Simulation summary

We ran HSE06 on Cs2ThCl4IBr (Cm) and found that its calculated minimum direct band gap is 5.358 eV.
We ran LDA on SrC2 (C2/m) and found that its calculated minimum direct band gap is 2.368 eV.
We ran r²SCAN+D3(BJ) on Rb2AuCuSe2 (C2/m) (+1% [100] uniaxial strain) and found that its calculated minimum direct band gap is 1.726 eV.
When SnSi2Ge3 (I-4m2) (+1% [001] uniaxial strain) is calculated with HSE06, the calculated minimum direct band gap is 0.828 eV.
When β-TeO3 (ε_biax = -1.6% in the (10-10) plane) is calculated with LDA, the calculated minimum direct band gap is 1.660 eV.
As measured, WSSe (alloy, P63/mmc) has an optical gap of 1.77 eV (1 layer, micro-photoluminescence peak). We ran HSE06+D3(BJ) on WSSe (P-3m1) (ε_biax = -1.6% in the (0001) plane) and found that its calculated minimum direct band gap is 2.372 eV.
When AlB3As4 (R3m) (under 8 GPa) is calculated with HSE06, the calculated minimum direct band gap is 1.756 eV.
When K2Au2Se3S (Amm2) (cell parameters taken from Rb2Au2Se3S) is calculated with HSE06, the calculated minimum direct band gap is 2.146 eV.
When Zn6Te5S (Cm) (ε_biax = +2% in the (001) plane) is calculated with HSE06+D3(BJ), the calculated minimum direct band gap is 1.173 eV, the energy relative to the unstrained structure is 6.867 meV per atom and the direction-averaged in-plane stress σip (positive for tension) is 2.111 GPa.
We ran DSH on Ca2GeSe3 (P-3m1) (cell parameters taken from Ca2SnSe3) and found that its calculated minimum direct band gap is 2.405 eV.
Experimentally, GaAl2N3 (alloy, P63mc) has a band gap of 4.87 eV (film, optical transmittance and reflectance). When GaAl2N3 (Imm2) (at 9 GPa) is calculated with revM06, the calculated minimum direct band gap is 6.487 eV.
We ran HSE06 on Ga2Al3As4Sb (R3m) and found that its calculated minimum direct band gap is 1.023 eV.
When Li2TlAlSe4 (I-4) (ε_biax = -2% in the (001) plane) is calculated with PBEsol+D3(BJ), the calculated minimum direct band gap is 1.530 eV.
We ran GW (G0W0 from r²SCAN) on Al7P3As3Sb (R3m) and found that its calculated minimum direct band gap is 1.815 eV.
We ran HSE12s on AlBNP (P3m1) (ε_biax = +1.5% in the (0001) plane) and found that its calculated minimum direct band gap is 2.161 eV.
When AgCuHgGeSe4 (I-4) (ε_biax = -1% in the (100) plane) is calculated with HISS, the calculated minimum direct band gap is 0.904 eV, the energy relative to the unstrained structure is 1.169 meV per atom and the direction-averaged in-plane stress σip (positive for tension) is -0.717 GPa.
When AuNO2F6 (P2/m) (at 1 GPa) is calculated with HSE06+D3(BJ), the calculated minimum direct band gap is 4.369 eV.
When Ag2ScF5 (Immm) (under 6 GPa) is calculated with HSE06, the calculated minimum direct band gap is 3.494 eV.
When Pb4CdSTe4 (R-3m) (+2% [1-100] uniaxial strain) is calculated with optB86b-vdW, the calculated minimum direct band gap is 0.668 eV.
When ZnCd2S2Se (P1) is calculated with PBEsol0, the calculated minimum direct band gap is 2.181 eV.
We ran CAM-B3LYP on LiCaP (P-62m) and found that its calculated minimum direct band gap is 5.095 eV.
We ran HISS+SOC on Al5P3Sb2 (R3m) (-4.5% (10-10) biaxial strain, out-of-plane dimension fixed) and found that its calculated minimum direct band gap is 1.237 eV, its energy relative to the unstrained structure is 62.43 meV per atom and its direction-averaged in-plane stress σip (positive for tension) is -10.41 GPa.
When PbSiTeO6 (P312) is calculated with LDA, the calculated minimum direct band gap is 2.543 eV.
We ran HSE12s on Y2O2ClI (P4mm) and found that its calculated minimum direct band gap is 4.824 eV.